compound & symmetry & case & lab value & method & remark & result \\
\hline
intermetallic MnCo2Ga3 & P4/mmm & - & - & r2SCAN meta-GGA & - & modulus of elasticity in shear 64 GPa; Young's modulus of elasticity 164 GPa \\
wolframite-type nickel(II) tungstate & - & neutral missing W atom, in the tungsten-rich limit & - & r2SCAN meta-GGA & - & E_f 13.37 eV \\
silver zinc aluminum selenide (AgZn2AlSe4) & I-42m & (102) face & - & r2SCAN+rVV10 & - & IP 5.90 eV \\
mercury tin sulfide (HgSnS) & P2_1/m & - & - & r2SCAN+rVV10 & - & magnetic moment 0.00 μB/atom \\
intermetallic Er5NiPb3 & P6_3/mcm & - & - & r2SCAN meta-GGA & 4f moments left out & magnetic moment 0.00 μB/atom \\
CuAlTeS & Cc & (010) face & - & r2SCAN meta-GGA & on (010), next to Al and Te & H2 dissociation barrier starting from the gas-phase molecule at the r2SCAN level 1.033 eV; adsorption energy ΔE_ads of H2 dissociated into neighboring fragments, calculated with r2SCAN 0.64 eV; energy of the H2 dissociation transition state with the r2SCAN functional 1.03 eV \\
ordered HgGe0.5Si0.5P2 & I-4 & - & - & r2SCAN+rVV10 & - & elongation of the equilibrium crystal shape 1.04; ECS flatness 1; area fraction of the dominant facet family in the Wulff shape 19 %; weighted surface energy of the Wulff shape 0.86 J m⁻²; 5 nm particle formation energy 0.080 eV/atom; ECS sphericity 0.97 \\
pyrite-type nickel diphosphide & - & N at an interstitial site & - & r2SCAN meta-GGA & - & single-atom nitrogen binding energy in the host -2.49 eV; relaxation volume of one N interstitial 13.3 Å³; M_tot(host cell + one N atom) − M_tot(host cell) 0.00 Bohr magnetons \\
ordered Mn3Ge0.125Si0.875O4F2 & Cm & - & - & r2SCAN+U & - & volume per atom 12.1 A^3/atom \\
InGeTe & R-3m & - & - & r2SCAN+rVV10 & - & density ρ 5.59 g/cc; energy above the convex hull of competing phases 38 meV/atom; energy of cohesion 3.31 eV/atom; DOS at the Fermi level 0.01 per eV per atom \\
CdSc2S4 & Fd-3m & - & - & r2SCAN+rVV10 & - & volume per atom 22.1 A^3/atom \\
ordered Sb2Se2.625S0.375 & P-1 & O at an interstitial site & - & r2SCAN+rVV10, against HSE06's band edges & - & donor transition level below the conduction band minimum 1.25 eV; acceptor transition level relative to the valence band maximum 0.46 eV; depth ΔE of the deepest defect level from the closer of E_c and E_v 0.46 eV \\
CaLaAlO4 & I4mm & (110) surface & - & band alignment in G0W0 (on r2SCAN's bands) & about 1.4 eV less on a face of like energy & ionization energy (G0W0) 7.40 eV; E_vac − E_CBM (G_0W_0) 1.96 eV; G0W0 driving force for oxygen evolution at pH 7 2.15 eV \\
Ag2CdSiTe4 & I-4 & - & - & HSE06 hybrid DFT & - & calculated band gap 1.47 eV \\
BaGe2P2 & P4_2mc & - & volume 24.66 Å³/atom (diffraction) & r2SCAN+rVV10 & - & volume per atom 24.6 A^3/atom \\
K3La(PO4)2 & P21/m & - & - & DD-RSH-CAM & - & calculated fundamental gap at the DD-RSH-CAM level 9.25 eV \\
SrCuSF & P4/nmm & - & - & an optimally tuned hybrid (PBE-based) & - & tuned percentage of short-range HF exchange 25.0 %; second central moment of the Wannier function used in the tuning procedure 2.20 Å² \\
BiSc31O32(O2)16 & Cm & - & - & r2SCAN meta-GGA & - & calculated band gap 3.36 eV \\
Zn12Ge5SiO24 & P1 & (02-1) face & - & r2SCAN meta-GGA & - & surface energy γ 1.19 J m⁻² \\
Cu6CdO8 & Fm-3m & - & - & r2SCAN meta-GGA & - & bulk elastic modulus 146 GPa \\
Na3SF & Pnma & (010) surface & - & r2SCAN+rVV10 & - & surface energy γ 0.62 J m⁻² \\
ullmannite nickel antimony sulfide & - & - & - & r2SCAN+rVV10 & - & heat of formation -0.38 eV/atom \\
BaMnB2O5 & P2_1/c & - & - & r2SCAN meta-GGA & - & density ρ 4.19 g/cc; energy above the convex hull of competing phases -6 meV/atom; energy of cohesion 6.23 eV/atom \\
CuInW2O8 & C2/c & - & - & DD-r2SCANH with spin-orbit coupling & - & offset of the lowest direct gap above the band gap computed with DD-r²SCANH 0.04 eV \\